DFT results

## As2Mg (C2/m)
r2SCAN+rVV10 results
volume: 20.5 Å³ per atom

## YRhGa3Ge (Cmcm)
DFT-r2SCAN results
volume: 17.9 Å³ per atom

## B6Cr2V3 (Cmmm)
DFT-PBEsol results
volume: 8.2 Å³ per atom

## ordered Cd0.8Zn0.2S (R3m)
r2SCAN+rVV10 results
volume: 23.8 Å³ per atom

## LaTe4Tl (P4/nbm)
r2SCAN+rVV10 results
volume: 34.8 Å³ per atom

## Co2CuO8P2 (P-1)
r2SCAN+U results
volume: 11.1 Å³ per atom

## ZnBeO2 (Pna21)
DFT-HSE06 results
volume: 9.0 Å³ per atom

## AuGeSc (P63mc)
DFT-r2SCAN results
volume: 18.7 Å³ per atom
experiment: volume 18.34 Å³/atom (diffraction)

## LaSBr (Pbca)
HSE06+D3 results
volume: 28.2 Å³ per atom

## Co2Ge2Nd (I4/mmm)
DFT-PBEsol results
volume: 16.0 Å³ per atom

## InNa3O4Rb2 (Pnnm)
HSE06+D3 results
volume: 16.6 Å³ per atom

## HgZnSn2As4 (I-4)
r2SCAN+rVV10 results
volume: 26.5 Å³ per atom

## NbO4Sr2 (I4/mmm)
r2SCAN+rVV10 results
volume: 14.5 Å³ per atom

## Pd3Te4 (C2/m)
r2SCAN+rVV10 results
volume: 23.2 Å³ per atom

## chalcopyrite BeP2Si
DFT-r2SCAN results
volume: 16.7 Å³ per atom

## Co2InY2 (Cmmm)
DFT-r2SCAN results
volume: 21.1 Å³ per atom